formula & space group & case & theory & remark & result & experimental value \\
\hline
Ge1 O4 Si1 & P321, #150 & - & r2SCAN meta-GGA & - & lattice constant a 5.104 angstrom; lattice constant c 8.888 angstrom; mass per unit volume 2.728 g/cc; average distance from each atom to its closest neighbor 1.659 angstrom & - \\
β-Na3SbS4 & - & -1% uniaxial strain along [111] & GGA-PBEsol & - & lattice constant a 7.100 angstrom; mass per unit volume 2.960 g/cc; average distance from each atom to its closest neighbor 2.557 angstrom; distance from sodium to the closest atom in its first coordination shell 2.893 angstrom; largest Na–ligand distance in the first coordination shell 2.927 angstrom; strain averaged over the two transverse directions 0.469 % & unstrained Na3SbS4 (cubic, I-43m): a = 7.191 Å \\
Ir8 La3 Ni1 & P63/mmc, #194 & - & GGA-PBE & - & lattice constant a 5.394 angstrom; lattice constant c 17.55 angstrom & - \\
Ge1 Si9 W5 & Fmm2, #42 & -2.4% uniaxial strain along [010] & GGA-PBE & - & lattice constant a 4.597 angstrom; cell parameter along the b axis 22.37 angstrom; lattice constant c 7.942 angstrom; mass per unit volume 10.12 g/cc; average distance from each atom to its closest neighbor 2.583 angstrom; distance from tungsten to the closest atom in its first coordination shell 2.568 angstrom & - \\
Mo1 N2 Ti1 & P-6m2, #187 & - & GGA-PBEsol & - & lattice constant a 2.840 angstrom; lattice constant c 5.525 angstrom; mass per unit volume 7.394 g/cc; average distance from each atom to its closest neighbor 2.136 angstrom; distance from molybdenum to the closest atom in its first coordination shell 2.129 angstrom; largest Mo–ligand distance in the first coordination shell 2.129 angstrom & - \\
VPt3 & Pm-3m & - & GGA-PBE & - & lattice constant a 3.917 angstrom; mass per unit volume 17.58 g/cc; average distance from each atom to its closest neighbor 2.770 angstrom; distance from platinum to the closest atom in its first coordination shell 2.770 angstrom; largest Pt–ligand distance in the first coordination shell 2.770 angstrom & a = 3.879 Å (diffraction) \\
nickeline (NiAs) & - & -3% biaxial strain in the (0001) plane & GGA-PBEsol & - & lattice constant a 3.493 angstrom; lattice constant c 5.112 angstrom; mass per unit volume 8.217 g/cc; average distance from each atom to its closest neighbor 2.387 angstrom; distance from arsenic to the closest atom in its first coordination shell 2.387 angstrom; largest As–ligand distance in the first coordination shell 2.387 angstrom & unstrained NiAs (P63/mmc): density = 7.78 g/cm³; unstrained NiAs (niccolite, P63/mmc): a = 3.618, c = 5.034 Å (298 K, X-ray diffraction) \\
Fe5 Si6 V5 & Amm2, #38 & - & GGA-PBE & - & lattice constant a 4.718 angstrom; cell parameter along the b axis 11.75 angstrom; lattice constant c 6.942 angstrom & - \\
tetragonal SrHfO3 & I4/mcm, #140 & -2.25% biaxial strain in the (001) plane & GGA-PBEsol & - & lattice constant a 5.586 angstrom; lattice constant c 8.369 angstrom; mass per unit volume 7.990 g/cc; average distance from each atom to its closest neighbor 2.153 angstrom; distance from strontium to the closest atom in its first coordination shell 2.551 angstrom; largest Sr–ligand distance in the first coordination shell 2.793 angstrom & unstrained SrHfO3 (orthorhombic perovskite, Pnma): density = 7.6 g/cm³ \\
Pd1 Se1 & P42/m, #84 & - & GGA-PBEsol & - & lattice constant a 6.713 angstrom; lattice constant c 6.912 angstrom; mass per unit volume 7.905 g/cc; average distance from each atom to its closest neighbor 2.432 angstrom; shortest interatomic distance involving Pd 2.427 angstrom & a = 6.733 Å (B34, PdS type), density = 7.8 g/cm³ \\
Ge1 Si2 Sn1 & P3m1, #156 & - & r2SCAN meta-GGA & - & lattice constant a 4.034 angstrom; lattice constant c 13.56 angstrom; mass per unit volume 4.301 g/cc; average distance from each atom to its closest neighbor 2.464 angstrom; distance from tin to the closest atom in its first coordination shell 2.572 angstrom; largest Sn–ligand distance in the first coordination shell 2.702 angstrom & - \\
As1 Fe4 Sb1 & F-43m, #216 & - & GGA-PBE & - & lattice constant a 11.23 angstrom & - \\
Nb2 S1 Se2 Te1 & P3m1, #156 & +1% biaxial strain in the (0001) plane & PBE+D3(BJ) & - & lattice constant a 3.475 angstrom; lattice constant c 12.55 angstrom; mass per unit volume 6.371 g/cc; average distance from each atom to its closest neighbor 2.586 angstrom; distance from niobium to the closest atom in its first coordination shell 2.449 angstrom; largest Nb–ligand distance in the first coordination shell 2.608 angstrom & - \\
Mg2 S1 Se1 & P3m1, #156 & - & GGA-PBE & - & lattice constant a 4.150 angstrom; lattice constant c 6.679 angstrom; mass per unit volume 2.662 g/cc; average distance from each atom to its closest neighbor 2.498 angstrom & - \\
Al3 C4 Zr2 & P63/mmc, #194 & -1% biaxial strain in the (11-20) plane & GGA-PBE & - & lattice constant a 3.338 angstrom; lattice constant c 22.06 angstrom; mass per unit volume 4.823 g/cc; average distance from each atom to its closest neighbor 2.101 angstrom; distance from zirconium to the closest atom in its first coordination shell 2.320 angstrom; largest Zr–ligand distance in the first coordination shell 2.482 angstrom & Al3 C4 Zr2 (P63/mmc): a = 3.34 Å (film, in-plane X-ray diffraction); unstrained Al3 C4 Zr2 (P63mc): density = 4.73 g/cm³ (ceramic) \\
B2 Co5 Mn2 Rh1 & P4/mbm, #127 & - & GGA-PBE & - & lattice constant a 8.699 angstrom; lattice constant c 2.822 angstrom & - \\
Ge1 Mg2 N4 Sn1 & Pc, #7 & +2% biaxial strain in the (001) plane & GGA-PBEsol & - & lattice constant a 5.436 angstrom; cell parameter along the b axis 5.827 angstrom; lattice constant c 8.569 angstrom; mass per unit volume 4.677 g/cc; average distance from each atom to its closest neighbor 1.955 angstrom; distance from nitrogen to the closest atom in its first coordination shell 1.880 angstrom & - \\
Cd1 Ge1 S2 & I4/mcm, #140 & - & rev-vdW-DF2 & - & lattice constant a 8.400 angstrom; lattice constant c 5.866 angstrom; mass per unit volume 3.999 g/cc; average distance from each atom to its closest neighbor 2.451 angstrom & - \\
Na1 Nb1 O3 & Amm2, #38 & - & GGA-PBEsol & - & lattice constant a 3.912 angstrom; cell parameter along the b axis 5.594 angstrom; lattice constant c 5.644 angstrom; mass per unit volume 4.407 g/cc; average distance from each atom to its closest neighbor 2.016 angstrom & Na1 Nb1 O3 (lueshite, Pbcm): density = 4.44 g/cm³ \\
O7 Sc1 Si2 Y1 & C2, #5 & -1% uniaxial strain along [100] & GGA-PBEsol & - & lattice constant a 6.623 angstrom; cell parameter along the b axis 8.704 angstrom; lattice constant c 4.714 angstrom; mass per unit volume 3.769 g/cc; average distance from each atom to its closest neighbor 1.729 angstrom; distance from scandium to the closest atom in its first coordination shell 2.090 angstrom & - \\
Mn3Fe3Ni4 & P4/mmm & +2.4% uniaxial strain along [110] & GGA-PBEsol & doubtful & lattice constant a 2.454 angstrom; lattice constant c 17.63 angstrom; mass per unit volume 8.873 g/cc; average distance from each atom to its closest neighbor 2.440 angstrom; distance from iron to the closest atom in its first coordination shell 2.412 angstrom; largest Fe–ligand distance in the first coordination shell 2.514 angstrom & - \\
γ-CuI & - & -1% biaxial strain in the (111) plane & GGA-PBE & - & lattice constant a 6.085 angstrom; mass per unit volume 5.617 g/cc; average distance from each atom to its closest neighbor 2.634 angstrom; distance from iodine to the closest atom in its first coordination shell 2.634 angstrom; largest I–ligand distance in the first coordination shell 2.638 angstrom; perpendicular strain ε⊥ along the (111) normal 0.765 % & unstrained CuI (F-43m): density = 5.62 g/cm³ (288 to 298 K); unstrained CuI (zincblende, F-43m): a = 6.06 Å \\
Ni1 Pt1 Si2 & Pmn21, #31 & - & GGA-PBE & - & lattice constant a 3.505 angstrom; cell parameter along the b axis 5.410 angstrom; lattice constant c 5.857 angstrom; mass per unit volume 9.268 g/cc; average distance from each atom to its closest neighbor 2.367 angstrom; distance from nickel to the closest atom in its first coordination shell 2.371 angstrom & - \\
Al1 Cu1 Ni1 & Imm2, #44 & - & GGA-PBE & - & lattice constant a 2.747 angstrom; cell parameter along the b axis 3.302 angstrom; lattice constant c 8.065 angstrom; mass per unit volume 6.773 g/cc; average distance from each atom to its closest neighbor 2.511 angstrom & - \\
Ni2Cl3Br & C2/m & +2% biaxial strain in the (001) plane & rev-vdW-DF2 & - & lattice constant a 12.34 angstrom; cell parameter along the b axis 7.134 angstrom; lattice constant c 6.054 angstrom; mass per unit volume 3.989 g/cc; average distance from each atom to its closest neighbor 2.427 angstrom; distance from nickel to the closest atom in its first coordination shell 2.406 angstrom & - \\
Fe4 Sb2 Zr3 & P-62m, #189 & - & GGA-PBEsol & - & lattice constant a 6.561 angstrom; lattice constant c 3.937 angstrom; mass per unit volume 8.377 g/cc; average distance from each atom to its closest neighbor 2.482 angstrom; distance from iron to the closest atom in its first coordination shell 2.417 angstrom; largest Fe–ligand distance in the first coordination shell 2.896 angstrom & - \\
GaAlN2 & Pmc21 & -2% uniaxial strain along [010] & GGA-PBEsol & - & lattice constant a 3.170 angstrom; cell parameter along the b axis 5.333 angstrom; lattice constant c 5.114 angstrom; mass per unit volume 4.791 g/cc; average distance from each atom to its closest neighbor 1.895 angstrom; distance from gallium to the closest atom in its first coordination shell 1.936 angstrom & - \\
fluorite-type CoSi2 & Fm-3m & -1.2% uniaxial strain along [111] & GGA-PBEsol & - & lattice constant a 5.303 angstrom; mass per unit volume 5.126 g/cc; average distance from each atom to its closest neighbor 2.286 angstrom; distance from cobalt to the closest atom in its first coordination shell 2.286 angstrom; largest Co–ligand distance in the first coordination shell 2.300 angstrom; strain averaged over the two transverse directions 0.338 % & unstrained CoSi2 (CaF2 structure, Fm-3m): a = 5.356 Å (298 K); unstrained CoSi2 (cubic, Fm-3m): density = 5 g/cm³ \\
Bi2 Dy4 Fe1 & I-42d, #122 & - & GGA-PBE & - & lattice constant a 8.826 angstrom; lattice constant c 9.797 angstrom & - \\
Ge3 Si1 & Cm, #8 & - & GGA-PBE & - & lattice constant a 14.93 angstrom; cell parameter along the b axis 4.005 angstrom; lattice constant c 6.935 angstrom; mass per unit volume 4.450 g/cc; average distance from each atom to its closest neighbor 2.443 angstrom; lattice angle β of the conventional cell 117.7 degrees & - \\
As1 In6 P2 Sb3 & Pmm2, #25 & - & GGA-PBEsol & - & lattice constant a 4.413 angstrom; cell parameter along the b axis 4.414 angstrom; lattice constant c 18.65 angstrom; mass per unit volume 5.446 g/cc; average distance from each atom to its closest neighbor 2.675 angstrom & - \\
Cr1 Ni1 O5 Si1 & C2/c, #15 & - & PBE+U & - & lattice constant a 7.460 angstrom; cell parameter along the b axis 7.687 angstrom; lattice constant c 7.205 angstrom; lattice angle β of the conventional cell 121.1 degrees & - \\